First-principles data

Task: estimate the DFT (LDA) result for tetragonal FeMnCaGe2(100) in I-4m2, No. 119 (7.7 Å slab).
Answer: D(E) averaged from about 0.2 eV below to about 0.2 eV above EF 0.682 states/eV per atom, spin polarization ratio near the Fermi energy -37.40 % and largest single-site spin moment (m_max) 2.731 Bohr magnetons

Task: estimate the DFT-PBEsol result for Cu3Au-type SnPt3(311) (3.6 Å slab).
Answer: D(E) averaged from about 0.2 eV below to about 0.2 eV above EF 0.858 states/eV per atom

Q: What does mBEEF give for Li4SnO4 in Cmcm?
A: The V/N is 10.4 Å³ per atom.

Task: estimate the r2SCAN+rVV10+SOC result for cubic CuAuSi in F-43m, No. 216.
Answer: D(E) averaged from about 0.2 eV below to about 0.2 eV above EF 0.341 states/eV per atom and mean Fermi speed 11.37 10⁵ m/s

Task: estimate the DFT-PBEsol result for a neutral Te vacancy in Sn2S3Te in P3m1 (24-atom cell, from the pure elements) (remark: doubtful: it includes the strain energy of another functional's geometry).
Answer: E_form 0.40 eV

Q: What does hybrid DFT (HSE06) give for monoclinic ThK4O4 in C2/m, No. 12?
A: The shortest interatomic distance is 2.285 Å.

Task: estimate the BEEF-vdW result for a 2D sheet of monoclinic Sn2S3 in P21/m, No. 11 (1-layer slab).
Answer: computed band gap 1.13 eV
In experiments on bulk Sn2S3 (Pnma), the band gap is 1.1 eV (single crystal, XPS and inverse photoemission).

Q: What does vdW-DF-cx give for Hg substituting for Ag in Ca2AgIn in Fm-3m (1 in 8) (remark: doubtful: it includes the strain energy of another functional's geometry)?
A: The substitution energy is -0.69 eV.

Task: estimate the r2SCAN+D3(BJ) result for a 2D sheet of trigonal Mg2SeI2 in P-3m1, No. 164 (1-layer slab).
Answer: EA 3.20 eV

Q: What does DFT-PBEsol give for orthorhombic CoPTe in Pca21, No. 29 (remark: without LO-TO splitting)?
A: The top zone-centre optical mode is 376 cm-1.

Q: What does hybrid DFT (HSE06) give for CsRb3Gd4Se8 in R-3m (remark: doubtful: it includes the strain energy of another functional's geometry)?
A: The mixing enthalpy with respect to R-3m RbGdSe2 and R-3m CsGdSe2 is 3.808 meV atom⁻¹.

Q: What does r2SCAN+D3(BJ)-ATM give for a neutral H interstitial in LaTa4O12 in Im-3m (34-atom cell)?
A: The D(E) averaged from about 0.4 eV below to about 0.4 eV above EF is 0.366 states/eV per atom.